Benchmark for Au(NO2)(NO3)4 (P21/c)

Volume
- calculated, r2SCAN+rVV10: 12.16 Å³/atom
- calculated, r2SCANh: 12.84 Å³/atom
- calculated, HSE06+D3: 13.08 Å³/atom
- experiment: 13.02 Å³/atom (293 K, diffraction)